## rhombohedral Sc$_{4}$Cu$_{2}$ZnAl (space group R$\bar{3}$m)
HISS results
density of states within about 0.4 eV of the Fermi level: 0.476 states/eV per atom

## orthorhombic CuAgP$_{2}$N$_{4}$ (space group P222$_{1}$), superlattice, 2/2 stacking
DFT-HSE06 results
electron effective mass: 0.48 electron masses

## trigonal Sc$_{2}$CuAl$_{3}$ (space group P3m1)
DFT-PBEsol results
density of states within about 0.4 eV of the Fermi level: 0.600 states/eV per atom

## orthorhombic Co$_{3}$Cu (space group Imm2)
MACE-MPA-0 (machine-learned potential) results
elastic Debye temperature: 437.4 K

## orthorhombic Ba$_{2}$Ga$_{6}$SiGe (space group Amm2), superlattice, 1/1 stacking
DFT-r2SCAN results
density: 5.919 g/cm³
mean distance to the nearest neighbour: 2.763 Å
lattice constant a: 6.601 Å
lattice constant b: 6.613 Å
lattice constant c: 10.20 Å
mean distance from Si to its 5 nearest neighbours: 2.611 Å

## trigonal Hg$_{3}$ZnSe$_{2}$Te$_{2}$ (space group P3m1)
DFT-PBEsol results
reflectance at 589 nm: 33.91 %
refractive index at 589 nm: 3.541
extinction coefficient at 589 nm: 0.899
refractive index at 193 nm: 1.602
extinction coefficient at 193 nm: 2.076

## monoclinic PdCuTe$_{2}$Se$_{2}$ (space group P2), superlattice, 4/4 stacking
DFT-HSE06 results
formation energy: -0.18 eV per atom

## hexagonal SrAuAs (space group P6$_{3}$/mmc)
RPA@r2SCAN results
formation energy: -0.99 eV per atom

## Ga6N3P2As (space group Pm)
WC results
remark: doubtful: it includes the strain energy of another functional's geometry
formation energy: -0.34 eV per atom

## orthorhombic TaTeS$_{3}$ (space group Ama2)
DFT-HSE06 results
density of states within about 0.4 eV of the Fermi level: 0.217 states/eV per atom

## cubic TiCo$_{2}$Si (space group Fm$\bar{3}$m)
DFT-r2SCAN results
magnetic moment: 0.50 μB per atom
measured: saturation moment per atom 0.4725 μB (polycrystal, 2 K, SQUID-VSM saturation magnetization)

## cubic MgVIrZn (space group F$\bar{4}$3m)
DFT (LDA) results
volume: 13.7 Å³ per atom

## NbAlCo4 (space group Pmma), 2 + 2 superlattice
DFT (LDA) results
density of states within about 0.4 eV of the Fermi level: 1.446 states/eV per atom
spin polarisation near the Fermi level: -15.90 %
largest spin moment on one atom: 0.484 μB

## hexagonal MgPtGa (space group P6$_{3}$/mmc)
revTPSS results
volume: 15.9 Å³ per atom

## orthorhombic ZrTiNi$_{2}$Pd$_{2}$ (space group Cmm2), superlattice, 2/2 stacking
vdW-DF-cx results
calculated band gap: 0.00 eV

## CaYPd4Si2P2 (space group P4mm), 1 + 1 superlattice
DFT-r2SCAN results
volume: 16.8 Å³ per atom